Ba2Bi2O7 (C2/m), -2.4% biaxial strain in the (010) plane by HSE06 -> calculated direct gap Eg,dir 2.854 eV
Cd4MgHgSe4Te2 (Pmm2, no. 25), P = 3 GPa by HSE06 -> calculated direct gap Eg,dir 1.263 eV
C18H16N4O2 (P-1, no. 2), P = 6 GPa by HSE06+D3(BJ) -> calculated direct gap Eg,dir 2.344 eV
BaHOI (P6_3mc, no. 186) by PBEsol -> calculated direct gap Eg,dir 3.842 eV
SiO2 (P6222) by HSE12s -> calculated direct gap Eg,dir 8.067 eV [lab value: SiO2 (P42/mnm): optical gap 8.75 eV (single crystal, 290 K, optical absorption threshold)]
Mg2SnO4 (Cmc21) by evGW0@PBEsol -> calculated direct gap Eg,dir 4.996 eV
GaAlN2 (Pca2_1, no. 29) by PBE0 -> calculated direct gap Eg,dir 5.097 eV
Ba3SrPd4Te4 (C2, no. 5), (010) plane strained biaxially by -0.75% by revM11 -> calculated direct gap Eg,dir 5.264 eV